Calculated properties

ordered Rb0.2Li0.8F (Amm2) by DFT-PBE -> density 2.83 g/cm3, signed distance to the hull of all other phases (positive above) 25 meV/atom, cohesive energy 4.17 eV/atom
BaMg2Cd6 (R-3m) by DFT-r2SCAN -> formation energy per atom -0.2 eV/atom
Li2ThN2 (P-3m1), gap: HSE06, wavelength: 589, thickness: 500 by an independent-particle absorption spectrum (r2SCAN, shifted to HSE06's gap) -> Abbe no. 15.0
Sr3Tb2Si3O12 (Ia-3d) by DFT-r2SCAN -> formation energy per atom -3.4 eV/atom
LaMgFeH5 (Imm2) by DFT-r2SCAN -> formation energy per atom -0.4 eV/atom
KMnCl3 (Pnma) by DFT-PBE -> density 2.66 g/cm3, signed distance to the hull of all other phases (positive above) 3 meV/atom, cohesive energy 3.30 eV/atom [expt.: KMnCl3 (tetragonal perovskite): density = 2.67 g/cm³ (flotation in toluene)]
MnWO4 (I4_1/a) by r2SCAN+U -> density 7.25 g/cm3, signed distance to the hull of all other phases (positive above) 78 meV/atom [expt.: MnWO4 (monoclinic, P2/c): density = 7.2 g/cm³ (298 K)]
KMnVO4 (R3c) by r2SCAN+U -> net magnetization 0.0 Bohr magnetons per atom
Na4O(N3)2 (Cmce) by DFT-HSE06 -> calculated band gap 3.9 eV
Ca2RuTcO6 (P2_1/c) by DFT-r2SCAN -> net magnetization 0.0 Bohr magnetons per atom
CsFeMo2O8 (P-3), temperature: 800 by PET-OMat -> mean linear thermal expansion coefficient from 300 to 800 K by molecular dynamics with a universal interatomic potential 23.3 ×10⁻⁶ K⁻¹, thermal expansion anisotropy (max − min over the cell axes) from 300 K to 800 K in MD with a universal interatomic potential 57.2 ×10⁻⁶ K⁻¹
Cs2LiScCl6 (R-3m) by DFT-PBE -> cell volume per atom 29 Å3/atom [expt.: volume = 27.66 Å³/atom (diffraction)]
ordered Mg0.5Zn0.5S (I-42d) by G0W0 with the Wannier-Mott model (from r2SCAN) -> energy of the lowest-lying direct excitonic state at the G₀W₀+BSE level 4.44 eV
Cu2Cr4Te3Se3 (P31m) by r2SCAN+rVV10 -> net magnetization 1.2 Bohr magnetons per atom
ThPb (P-6m2) by DFT-r2SCAN -> net magnetization 0.0 Bohr magnetons per atom
K2SO4 (C2/m) by DFT-PBE -> cell volume per atom 17 Å3/atom [expt.: K2SO4 (Pnma): volume = 15.52 Å³/atom (296 K, diffraction)]
CeIrCd2 (Cmcm) by DFT-r2SCAN -> cell volume per atom 22 Å3/atom
MnI2·2H2O (Pmmm) by r2SCAN+rVV10 -> maximum magnetic moment on an individual atom 3.94 μB, μ_0M_s 0.00 T, ferromagnetic stabilization energy relative to the lowest competing magnetic order -55 meV per magnetic atom
matlockite-type PbIF by optB86b-vdW -> formation energy per atom -1.6 eV/atom
Rb2O2 (P6_3/mmc), NM calculation by DFT-r2SCAN -> shear modulus of elasticity 14 GPa, Young modulus 36 GPa
TlRhF6 (R-3) by DFT-r2SCAN -> formation energy per atom -1.9 eV/atom
Ba2MnTcO6 (P-3m1) by DFT-r2SCAN -> cell volume per atom 13 Å3/atom
HoScO2Cl2 (Pmma) by r2SCAN+rVV10 (remark: 4f moments left out) -> net magnetization 0.0 Bohr magnetons per atom
TbCuSn (P6_3mc) by DFT-r2SCAN (remark: 4f moments left out) -> net magnetization 0.0 Bohr magnetons per atom